Computed values

Crystal; Symmetry; Functional; Volume [Å³/atom]; experimental value
ordered Li2PbSn0.5Ge0.5S2Se2; #3; DFT-PBEsol; 22.4; -
Pd2NiAu; #166; EAM (force field); 14.6; -
Ta5Ru3; P4/mmm; DFT-PBEsol; 16.0; -
Hf4Bi7Sb; #121; PET-MAD-S 1.6 (machine-learned potential); 26.6; -
SrYZn2Ga2; #164; DFT-PBEsol; 21.7; -
Co3Al4; #12; DFT-PBEsol; 12.6; -
Sr2In3GaO8; R-3m; MACE-MPA-0 (machine-learned potential); 15.1; -
CsBeF3; #19; PET-OMAD-S (machine-learned potential); 18.3; CsBeF3 (Pnma): volume 18.54 Å³/atom (diffraction)
Cd2Hg3Se2TeS2; Pm; PET-OMat-S (machine-learned potential); 30.1; -
PdAg; P-6m2; DFT-PBEsol; 15.5; -
CuCoCl3I; #1; MACE-MPA-0 (machine-learned potential); 31.8; -
UNi2In; #225; DFT (r2SCAN); 16.6; -
AlSnS2; I4/mcm; r2SCAN+SOC; 23.9; -
HgNO3I; #62; r2SCAN+D3(BJ); 20.3; -
Sr6SeTe5; #12; DFT-PBEsol; 35.0; -
ruthenium(IV) oxide (RuO2); #12; DFT (r2SCAN); 11.1; RuO2 (P42/mnm): volume 10.46 Å³/atom (diffraction)